1. HfNb3N4 (R-3m), at 8 GPa: AM05 electronic density of states near the Fermi level (within about 0.2 eV) 0.383 states/eV per atom
2. TlGaTe2 (R-3m): DFT (LDA) electronic density of states near the Fermi level (within about 0.2 eV) 0.359 states/eV per atom
3. rhombohedral GaInAsSb (R3m, #160), -1.5% biaxial strain in the (0001) plane: DFT (LDA) electronic density of states near the Fermi level (within about 0.2 eV) 0.125 states/eV per atom, strain energy 4.210 meV atom⁻¹, mean in-plane stress σ<sub>∥</sub> (positive = tensile) -1.581 GPa
4. rock-salt HfN: DFT (LDA) electronic density of states near the Fermi level (within about 0.2 eV) 0.288 states/eV per atom, mean Fermi speed 11.45 10⁵ m/s, modulus of rigidity (Hill average) 176.6 GPa, E<sub>Hill</sub> 444.2 GPa, second-order elastic constant C<sub>11</sub> 688.0 GPa, second-order elastic constant C<sub>12</sub> 114.6 GPa [experimental value: shear modulus 202 GPa (cubic), Young's modulus 464 GPa (NaCl type), C11 679 GPa (rock salt), C12 119 GPa (295 K, neutron scattering)]
5. layered perovskite RuSr<sub>2</sub>O<sub>4</sub>, +2% uniaxial strain along [100], other dimensions held: DFT-PBE electronic density of states near the Fermi level (within about 0.2 eV) 0.513 states/eV per atom, spin polarization P close to the Fermi level 11.50 %, maximum site-projected spin moment 0.388 μ_B, strain energy 3.539 meV atom⁻¹, uniaxial stress σ (positive in tension) 4.044 GPa
6. hexagonal Ti (P6/mmm, #191): WC electronic density of states near the Fermi level (within about 0.2 eV) 0.965 states/eV per atom, mean Fermi speed 2.320 10⁵ m/s, energy relative to bcc -112.2 meV atom⁻¹
7. monoclinic Pt<sub>2</sub>Ni<sub>2</sub>GeSi<sub>3</sub> (Pm, #6), -0.8% uniaxial strain along [010]: RPBE (remark: doubtful: the k-mesh, or the interpolation on it, may be too coarse) electronic density of states near the Fermi level (within about 0.2 eV) 0.306 states/eV per atom
8. B2 ScMg: DFT (LDA) electronic density of states near the Fermi level (within about 0.2 eV) 1.287 states/eV per atom, mean Fermi speed 2.915 10⁵ m/s